Calculated properties

compound	symmetry	case	experimental value	functional	remark	result
ErRuAuSn	No. 119	-	-	r²SCAN	-	mean atomic volume 19 Å³/atom
potassium manganate(VII)	No. 62	(001) slab, 7.4 Å thick film	-	HISS	-	theoretical direct gap Eg,dir 4.147 eV
Nb4N5	I4/m	C substituting for N (5-fold site), 1 in 20	-	PBEsol	-	D(E) averaged from about 0.4 eV below to about 0.4 eV above EF 0.237 states/eV per atom
CaCu₈As₄	No. 87	(101) slab, 7.1 Å thick film	-	optPBE-vdW	-	electron work function 4.8 eV
ScZrSnC	No. 186	(112̄0) slab, 5.0 Å thick film	-	r²SCAN	-	electron work function 3.2 eV
Ti₂Pt₂InBi	No. 43	Au_{Pt}, 1 of 8 replaced	-	LDA	doubtful: the moment doesn't fit the electron count, so bands are partly filled on this k-mesh	theoretical largest energy gap near the Fermi level 0.625 eV; theoretical E_LUMO − E_HOMO 0.000 eV
VNi	No. 62	Ti_{V} (10-fold site), 1 of 16 replaced	-	PBEsol	-	substitutional energy -0.6 eV
AgGaOS	P21/c	(001) surface, 5.8 Å film	-	PBEsol	-	average nearest-neighbor distance 2.029 Å; film thickness measured between the outermost atomic centers 5.056 Å; smallest interatomic separation 1.747 Å
SrHOCl	No. 186	Te_{Cl}, 1 of 8 replaced	-	HSE06	doubtful: it includes the strain energy of another functional's geometry	substitutional energy 4.0 eV
Y₂Sc₂AlN₅	No. 12	(100) slab, 18.8 Å thick film	-	r²SCAN	-	E_vac − E_CBM 2.7 eV
corundum-type V2O3	R-3c	-	volume = 9.86 Å³/atom (diffraction)	PBEsol	doubtful	mean atomic volume 9 Å³/atom
Sr2Sb2Te	-	(101) film, about 12 Å thick (on the ordered crystal's own axes), with Nb for the outermost Sb	-	HSE06	-	D(E) averaged from about 0.2 eV below to about 0.2 eV above EF 0.481 states/eV per atom
Au₂In₂SnBi	No. 160	-	-	LDA	-	D(E) averaged from about 0.4 eV below to about 0.4 eV above EF 0.415 states/eV per atom
HfTa₄Nb₅	No. 123	-	-	vdW-DF3-opt1	doubtful: it includes the strain energy of another functional's geometry	heat of formation 0.0 eV/atom
Ni₃Al₂AgCu₉	No. 8	-	-	r²SCAN	-	mass density 8.385 g/cc; average nearest-neighbor distance 2.483 Å; a-axis length 4.509 Å; b-axis lattice constant 7.783 Å; c 10.39 Å; conventional unit-cell parameter β 98.61 deg
CsCl-type osmium monosilicide	-	V_{Os}⁰, 32-atom simulation cell	-	TPSS	-	D(E) averaged from about 0.4 eV below to about 0.4 eV above EF 0.256 states/eV per atom
In2AlBSb4	Pmm2	Zn substituting for In, 1 in 8	-	HSE06	-	theoretical largest energy gap near the Fermi level 0.222 eV; theoretical E_LUMO − E_HOMO 0.000 eV
Hg3S2F2	I213	O substituting for F, 25% O	-	LDA	-	net spin magnetization integrated over the cell 1 Bohr magnetons; largest on-site spin moment 0.409 Bohr magnetons
ordered K₀.₅Na₀.₅HgBr₃	No. 148	V_{Hg}⁰, 40-atom simulation cell	-	HISS	-	theoretical largest energy gap near the Fermi level 3.047 eV; net spin magnetization integrated over the cell 2 Bohr magnetons; largest on-site spin moment 0.163 Bohr magnetons
kagome-staircase nickel orthovanadate	-	Li_{V}, 1 of 4 replaced	-	r2SCAN+rVV10	-	net spin magnetization integrated over the cell 10 Bohr magnetons; largest on-site spin moment 1.627 Bohr magnetons
Hf₂Zr₂Co₂In₅	No. 10	Zr_{Co}⁰, 33 atoms per supercell, pure elements as reference	-	r2SCAN+rVV10	doubtful: it includes the strain energy of another functional's geometry	E_form 3.2 eV
AuCu₂SiS₄	No. 121	V_{Si}⁰, 32 atoms per supercell, pure elements as reference	-	PBEsol	-	E_form 3.7 eV
Nb₂Pt₂Ag₃Pd₅	No. 8	-	-	r²SCAN	-	average nearest-neighbor distance around Pd (CN = 12) 2.827 Å; average nearest-neighbor distance around Ag (CN = 12) 2.835 Å
ScFe₄Si₂	No. 136	-	-	HSE06	-	D(E) averaged from about 0.4 eV below to about 0.4 eV above EF 0.398 states/eV per atom; spin polarisation of the electronic states near the Fermi level -17.38 %; largest on-site spin moment 2.736 Bohr magnetons
Au2BrI	-	S substituting for I in a sheet, 1 in 9	-	rMS-RPBEl	-	net spin magnetization integrated over the cell 0.986 Bohr magnetons; largest on-site spin moment 0.375 Bohr magnetons
Pd₅AgSi	No. 123	Au_{Pd} (12-fold site), 1 of 20 replaced	-	r²SCAN	-	substitutional energy -0.2 eV
BaZnP	-	film, in (010) orientation,, ≈12-Å-thick layer with the outermost Zn substituted by Cd, indices in the ordered crystal's lattice basis	-	HSE06	-	E_vac − E_CBM 2.5 eV
Ti₄AuZn	No. 123	Nb_{Ti} (next to 8 Ti and 4 Zn), 1 of 16 replaced	-	r²SCAN	-	substitutional energy 0.4 eV
Yb7Au3	P63mc	Ca substituting for Yb (site 1 of 3), 1 in 28	-	MACE-MPA-0 (machine-learned potential)	-	substitutional energy 0.1 eV
beryllia	No. 136	-	a = 4.75, c = 2.74 Å (β, high-temperature phase, prepared at 2100 C, X-ray diffraction)	HSE06	-	a-axis length 4.601 Å; c 2.679 Å
ordered CdS₀.₂Te₀.₂Se₀.₆	No. 6	-	-	HSE06	doubtful: it includes the strain energy of another functional's geometry	formation energy referenced to the Cm phases of Cd₅STe₄ and Cd₅SSe₄ 6.729 meV per atom
Co₂NiTe₆	No. 162	-	-	MS1	doubtful: the k-mesh, or the interpolation on it, may be too coarse	D(E) averaged from about 0.2 eV below to about 0.2 eV above EF 0.387 states/eV per atom